Computed values

| crystal | symmetry | case | method | result | experimental value |
|---|---|---|---|---|---|
| Ta3TiMo2 | P4/mmm | - | DFT (r2SCAN) | DOS near EF (about ±0.2 eV) 1.075 states/eV per atom; Drude ħω_p (rms average over x, y and z) 5.699 eV; free-carrier plasma energy in the ab plane 6.437 eV; unscreened plasma frequency along c 3.817 eV; ρ × λ (directional average) 7.357 10⁻¹⁶ Ω m²; resistivity–mean free path product in the basal plane 5.694 10⁻¹⁶ Ω m² | - |
| ZrAuAl5 | P4/mmm | - | PBEsol+SOC | DOS near EF (about ±0.2 eV) 0.454 states/eV per atom | - |
| ScPtPd2 | P4/mmm | at 5 GPa | DFT-PBEsol | DOS near EF (about ±0.2 eV) 0.742 states/eV per atom; Fermi-surface average of vF 3.644 10⁵ m/s | - |
| Cu2ZnGeSe2Te2 | Fmm2 | - | TM | DOS near EF (about ±0.2 eV) 0.094 states/eV per atom | - |
| Nb2Ga | P-62m | - | DFT (LDA) | DOS near EF (about ±0.2 eV) 0.676 states/eV per atom | - |
| L21 FeCo2Ge | - | - | rMGGAC | DOS near EF (about ±0.2 eV) 0.150 states/eV per atom; Fermi-surface average of vF 10.12 10⁵ m/s; spin polarization P close to the Fermi level 99.85 %; maximum site-projected spin moment 3.171 μ_B | - |
| D019 Fe3Sn | P63/mmc | - | HSE12 | DOS near EF (about ±0.2 eV) 0.268 states/eV per atom; spin polarization P close to the Fermi level -17.88 %; maximum site-projected spin moment 3.166 μ_B | ordered moment 2.27 μB (single crystal, for Fe, 2 K, SQUID saturation magnetisation per Fe) |
| TaZnAl2 | I-4m2 | - | LAK | DOS near EF (about ±0.2 eV) 0.305 states/eV per atom; Fermi-surface average of vF 6.294 10⁵ m/s | - |
| LaCoO3 | Imma | cell parameters taken from LaAlO3 | DFT (r2SCAN) | DOS near EF (about ±0.2 eV) 0.274 states/eV per atom; spin polarization P close to the Fermi level -33.95 %; maximum site-projected spin moment 1.323 μ_B | - |
| TiTaCSi | Pmm2 | cell parameters taken from TiVCSi | DFT-PBEsol | DOS near EF (about ±0.2 eV) 0.586 states/eV per atom | - |
| Pt7Ni2 | P-31m | - | DFT-PBEsol | DOS near EF (about ±0.2 eV) 1.586 states/eV per atom; spin polarization P close to the Fermi level -40.17 %; arithmetic mean of the Voigt and Reuss shear moduli 91.10 GPa; aggregate Young's modulus Y (VRH) 245.7 GPa; second-order elastic constant C11 414.6 GPa; second-order elastic constant C12 211.0 GPa | - |
| Fe2Si | P-3m1 | - | WC | DOS near EF (about ±0.2 eV) 0.559 states/eV per atom; spin polarization P close to the Fermi level 58.50 %; maximum site-projected spin moment 2.513 μ_B | - |